First-principles data

Within r2SCAN+D3(BJ), the (11-20) surface of BaGaGeH [P3m1] (4.3 Å film) is found to have an ionization energy of 3.6 eV.
Silicon substituting for indium (SiIn) in Al2GaInO6 [R3m, No. 160] (1 in 4) was studied in SevenNet-l3i5 (machine-learned potential), where its energy of substitution equals -1.9 eV.
the (001) Co5NiPt6 surface [Immm, No. 71] (11.3 Å film) was studied in MACE-MPA-0 (machine-learned potential), where its surface energy γ equals 2.1 J m⁻².
Within DFT (PBEsol), yttrium substituting for calcium (YCa) in CaCu3O4 [Cmmm, No. 65] (1 in 4) (remark: doubtful: the moment doesn't fit the electron count, so bands are partly filled on this k-mesh) is found to have a density of states N(E) averaged over approximately EF ± 0.4 eV of 0.347 states/eV per atom, a spin polarisation near the Fermi level of -1.10 %, a net μ_spin per cell of 1.331 μB and a highest spin moment of any atom of 0.195 μB.
Within v2-sregTM, tellurium substituting for niobium (TeNb) in monoclinic yttrium niobate (1 in 8) is found to have a theoretical widest DOS gap near the Fermi level EF of 1.839 eV and a theoretical energy gap between occupied and unoccupied states of 0.535 eV. Experimentally, undoped YNbO4 (monoclinic fergusonite, C2/c) has a band gap of 4.55 eV (powder, UV-vis diffuse reflectance).
Within r2SCAN+rVV10, the (001) NiScTi surface [Pnma, No. 62] (3.7 Å film) is found to have a density of states N(E) averaged over approximately EF ± 0.2 eV of 1.453 states/eV per atom.
NbCo8 [Immm] was studied in DFT (PBEsol), where its density of states N(E) averaged over approximately EF ± 0.4 eV equals 1.201 states/eV per atom, its spin polarisation near the Fermi level equals -51.89 % and its highest spin moment of any atom equals 1.326 μB.
Within HSE06 hybrid DFT, indium substituting for silicon (InSi) (site 2 of 2) in alpha-silicon nitride (1 in 12) is found to have a net μ_spin per cell of 1 μB and a highest spin moment of any atom of 0.224 μB.